Simulation summary

## V3Ir3Ge2Si (P-62m), on the lattice of Nb3Ir3Ge2Si
r2SCAN results
mean nearest-neighbour (NN) spacing: 2.535 Å
average distance from the V site to its 11 nearest neighbors: 2.854 Å

## CaCu2Sn2 (Cmcm, no. 63)
HSE06 results
remark: doubtful: it includes the strain energy of another functional's geometry
formation energy per atom: -0.30 eV per atom

## In5Al3P4Sb4 (R3m, no. 160)
HSE06 results
formation energy per atom: -0.28 eV per atom

## C2H6N10O2 (P-1), +2% biaxial strain in the (001) plane
rVV10 results
remark: doubtful
orientationally averaged effective hole mass (harmonic average): 4.432 m0

## KCdCO3F (P-6m2, no. 187)
SCAN results
V/N: 13.9 Å³/atom
lab value: volume = 14.44 Å³/atom (293 K, diffraction)

## Mg2SnSe4 (I-42m, no. 121)
SG4 results
εs: 8.5

## PdGeS4 (P2/m)
r2SCAN+D3(BJ) results
formation energy per atom: -0.37 eV per atom

## K5AgO2Po (P4/mmm, no. 123)
PBEsol results
B0: 23 GPa

## YAgSi (P6_3/mmc, no. 194)
HSE06 results
calculated VBM–CBM gap: 0.00 eV

## CSe2 (P4_2/mnm, no. 136), under a pressure of 4 GPa, starting symmetry P42/mnm
r2SCAN+rVV10 results
calculated VBM–CBM gap: 1.36 eV

## Ge5STe4 (R-3m)
MACE-MPA-0 (machine-learned potential) results
B0: 52 GPa

## AlSe, sheet
HSE06@PBE results
ionization energy: 6.25 eV